Computed values

HSE03 run on SSeV, ultrathin sheet finished: total magnetic moment per atom = 0.3 μB/atom
rev-vdW-DF2 run on SeTe3W2 in No. 156, -2.4% biaxial strain in the (0001) plane (remark: doubtful) finished: E(ε) − E(0) = 16.30 meV per atom
r2SCAN+SOC run on Pb2SnTiO6 in Fm-3m, -0.75% biaxial strain in the (001) plane finished: computed band gap Eg = 2.8 eV
LDA run on MgHgCd3S5 (magnesium mercury cadmium sulfide) in No. 160 finished: formation enthalpy = -0.7 eV atom⁻¹
PBE run on Cs2Fe3ZrF12 (cesium iron zirconium fluoride) in No. 166 (remark: doubtful) finished: total magnetic moment per atom = 0.7 μB/atom
HSE06@PBE run on Ge2SSe, ultrathin sheet, +1% biaxial strain in its plane finished: CBM depth below vacuum = 3.1 eV
TPSS run on InPS4 in No. 82 finished: formation enthalpy = -0.4 eV atom⁻¹
PBEsol run on AsGa2P in No. 115 (remark: without LO-TO splitting) finished: top zone-centre optical mode = 357 1/cm
PBE run on Al4As2NP in No. 8 finished: computed band gap Eg = 0.0 eV
optB88-vdW run on I3In6N in No. 225 finished: computed band gap Eg = 0.0 eV
PBEsol run on HfTi3Si4 (hafnium titanium silicide) in No. 6, -4.5% biaxial strain in the (001) plane, other dimensions held finished: mean density of states in a window of roughly ±0.2 eV centred on EF = 0.285 states/eV per atom
PBEsol run on Ba2RuPbO6 (barium ruthenium lead oxide) in No. 123 finished: a-axis length = 4.174 angstrom, cell length c = 8.410 angstrom, calculated density = 7.696 g cm⁻³, mean nearest-neighbor separation = 2.195 angstrom
PBEsol run on antifluorite Li2Te in Fm-3m finished: computed minimum direct energy gap = 3.115 eV
rigid-ion Morse (force field) run on CoZnCr4O8 (cobalt zinc chromium oxide) in No. 216 (remark: without LO-TO splitting) finished: top zone-centre optical mode = 836 1/cm
LDA run on S3SeZr2 in No. 156 finished: hole effective mass (harmonic mean over directions) = 0.290 m_e
PBE run on Ti2ZrTa2Si5 (titanium zirconium tantalum silicide) in No. 160 finished: formation enthalpy = -0.3 eV atom⁻¹
LDA run on CsRbSnF6 (cesium rubidium tin fluoride) in No. 164, P-3m1 order with 100% unlike pairs finished: bulk modulus K = 35 GPa
r2SCAN run on Mn (manganese) in No. 225 finished: average volume per atom = 11 Å3/atom; vs observed: Mn (I-43m): volume 12.20 Å³/atom (diffraction)
BLYP run on Pb3Ge5 (lead germanide) in No. 8 finished: mean density of states in a window of roughly ±0.2 eV centred on EF = 0.386 states/eV per atom
r2SCAN run on Hf3NbFe8 in P3m1, spins ferromagnetic finished: mean density of states in a window of roughly ±0.4 eV centred on EF = 0.611 states/eV per atom, degree of spin polarisation around EF = 9.36 %, maximum local spin moment = 2.538 μB
PBE run on Nb-Mo-Ru-Co compound NbMoRuCo in No. 47, +2.4% biaxial strain in the (001) plane, other dimensions held finished: mean density of states in a window of roughly ±0.2 eV centred on EF = 1.206 states/eV per atom, ⟨vF⟩ = 4.017 10⁵ m/s, ⟨σ∥⟩ (tension positive) = 10.93 GPa
LDA run on SnVGe2 (tin vanadium germanide) in No. 115 finished: total magnetic moment per atom = 0.2 μB/atom
LDA run on CoCl2 (cobalt chloride) in No. 164 finished: maximum local spin moment = 2.378 μB; vs observed: CoCl2 (rhombohedral, R-3m): ordered moment 3.1 μB (for Co, neutron diffraction)
PBEsol run on Ge3N8Si3 in No. 6, -1.5% biaxial strain in the (100) plane finished: me* = 0.39 m_e